First-principles data

Calculations on c-BP (-3% equibiaxial strain in (111)) with PBEsol yield a volume of 11 Å³ per atom. Measurements on unstrained BP (F-43m) find a volume of 11.68 Å³/atom (diffraction). Calculations on cubic ordered Sn0.5Ge0.5 [F-43m] with GFN1-xTB (tight binding) yield a volume of 28 Å³ per atom. Calculations on 1T-HfSe2 [P-3m1] (at 1 GPa) with PET-OMat-S+D3(BJ) (machine-learned potential) yield a volume of 24 Å³ per atom. Calculations on PtPdSi2 [Pmn21] (-1% biaxial strain in the (001) plane) with PBE yield a volume of 15 Å³ per atom. With PBE, we obtain for hexagonal Be2CGe [P6_3/mmc] a volume of 11 Å³ per atom. Calculations on cubic GeO2 [Fm-3m] with WC yield a volume of 9 Å³ per atom. Experiment gives GeO2 (P42/mnm) a volume of 9.23 Å³/atom (diffraction). Calculations on double perovskite Cs2NaLaCl6 with PBE yield a volume of 35 Å³ per atom. Calculations on simple cubic BaBiO3 with r²SCAN yield a volume of 17 Å³ per atom. Experiment gives BaBiO3 (C2/m) a volume of 16.35 Å³/atom (diffraction). With PBE, we obtain for trigonal TaSiC2 [P3m1] (+1.5% equibiaxial strain in (0001)) a volume of 13 Å³ per atom. With SevenNet-l3i5 (machine-learned potential), we obtain for orthorhombic ScTaO4 [Cmc2_1] a volume of 13 Å³ per atom. With LDA, we obtain for monoclinic GaSb11 [Cm] a volume of 28 Å³ per atom. Calculations on trigonal HfSnO4 [P-3m1] (-1% equibiaxial strain in (0001)) with PBE+D3(BJ) yield a volume of 14 Å³ per atom. With PBE, we obtain for tetragonal ordered In0.5Ga0.5Bi [P4/mmm] a volume of 28 Å³ per atom. With PBE, we obtain for cubic Ba2SbPO6 [Fm-3m] a volume of 14 Å³ per atom. Calculations on monoclinic B6N5As [Cm] (external pressure of 8 GPa) with PET-MAD-S 1.6 (machine-learned potential) yield a volume of 7 Å³ per atom. With LDA, we obtain for hexagonal TiTaN2 [P-6m2] (external pressure of 2 GPa) a volume of 10 Å³ per atom. Calculations on tetragonal ordered SrTi0.5Hf0.5O3 [I4/m] with PBEsol yield a volume of 13 Å³ per atom. With PBE, we obtain for rhombohedral B6Sb [R-3m] a volume of 10 Å³ per atom. With optB88-vdW, we obtain for rhombohedral PtCoOSe [R3m] (+1.5% [1-100] uniaxial strain) a volume of 14 Å³ per atom. Calculations on SiGe [P3m1] with PBEsol yield a volume of 21 Å³ per atom. Calculations on cubic TiSiO4 [F-43m] with r²SCAN yield a volume of 21 Å³ per atom. Calculations on cubic Si4Ge3C [P-43m] (+1% [111] uniaxial strain) with SevenNet-0 (machine-learned potential) yield a volume of 18 Å³ per atom. With PBEsol, we obtain for rhombohedral La2PbHfO6 [R-3] (external pressure of 3 GPa) a volume of 15 Å³ per atom. Calculations on NiZnAl2 [P21/m] (-2% biaxial strain in the (010) plane) with PBE yield a volume of 14 Å³ per atom. With GFN1-xTB (tight binding), we obtain for trigonal ordered Sn0.375Si0.125Ge0.5 [P3m1] (+1% [0001] uniaxial strain) a volume of 27 Å³ per atom. With r²SCAN, we obtain for coesite (SiO2) a volume of 11 Å³ per atom. In the lab, it shows a volume of 12.71 Å³/atom (diffraction). With PBE, we obtain for monoclinic MgPbGe2N4 [Cm] (external pressure of 10 GPa) a volume of 13 Å³ per atom. Calculations on MoPt2Si3 [Pmc21] (+2% uniaxial strain along [100]) with PBEsol yield a volume of 15 Å³ per atom. Experiment gives unstrained MoPt2Si3 (Pmc21) a volume of 14.57 Å³/atom (293 K, diffraction). Calculations on trigonal ordered Ga0.5Al0.5As [P3m1] with PBEsol yield a volume of 23 Å³ per atom. With r²SCAN, we obtain for rhombohedral CdAl [R-3m] a volume of 19 Å³ per atom. With PBE, we obtain for trigonal Ta2WCo9 [P-3m1] a volume of 12 Å³ per atom. With PBEsol, we obtain for rhombohedral ordered Mg0.2Zn0.8O [R3m] (+3% equibiaxial strain in (0001)) a volume of 12 Å³ per atom.